Within r²SCAN, La2AsS (P4/mmm) (remark: without LO-TO splitting) is found to have an ω_max(Γ) of 221 cm^-1.
Within HSE06, SrCuSeF (P4/nmm) (+1% uniaxial strain along [110]) (remark: without LO-TO splitting) is found to have an ω_max(Γ) of 299 cm^-1.
tetragonal lanthanum cobalt indium boride (LaCo2In2B) (P4/mmm, No. 123) was studied in PET-OMat-S (machine-learned potential) (remark: without LO-TO splitting), where its ω_max(Γ) equals 415 cm^-1.
Within PET-OMat-S (machine-learned potential), tetragonal intermetallic TaMnIr2 (I-4m2, No. 119) (remark: not the ground state; without LO-TO splitting) is found to have an ω_max(Γ) of 224 cm^-1.
Within PBEsol, tetragonal Bi2O2Se (I4/mmm, No. 139) (+3% shear strain between [001] and [110]) (remark: without LO-TO splitting) is found to have an ω_max(Γ) of 432 cm^-1.
Within MEAM (force field), tetragonal intermetallic WNi4 (I4/m, No. 87) (+2.4% uniaxial strain along [110]) (remark: without LO-TO splitting) is found to have an ω_max(Γ) of 307 cm^-1.
rhombohedral gold bismuth telluride (AuBiTe2) (R-3m, No. 166) was studied in HSE12 (remark: without LO-TO splitting), where its ω_max(Γ) equals 122 cm^-1.
Within PBEsol, tetragonal beryllium magnesium selenide (BeMg4Se5) (I-4, No. 82) (remark: without LO-TO splitting) is found to have an ω_max(Γ) of 452 cm^-1.
Within r²SCAN, tetragonal beryllium oxide (BeO) (P4_2/mnm, No. 136) (at 2.5 GPa) (remark: without LO-TO splitting) is found to have an ω_max(Γ) of 998 cm^-1. In the lab, BeO (bromellite, P63mc) at ambient pressure shows a highest zone-centre phonon of 1097 cm⁻¹ (Raman).
Within PBEsol, zincblende ZnSe (F-43m, No. 216) (-1% biaxial strain in the (110) plane) (remark: without LO-TO splitting) is found to have an ω_max(Γ) of 215 cm^-1. In experiments on unstrained ZnSe (zincblende, F-43m), the highest zone-centre phonon is 207 cm⁻¹ (Raman scattering).
rhombohedral bismuth indium telluride (BiInTe2) (R-3m, No. 166) was studied in PBEsol (remark: without LO-TO splitting), where its ω_max(Γ) equals 104 cm^-1.
Within r²SCAN, monoclinic GeCO2Cl (C2/m, No. 12) (on the lattice of PbCO2Cl) (remark: without LO-TO splitting) is found to have an ω_max(Γ) of 1698 cm^-1.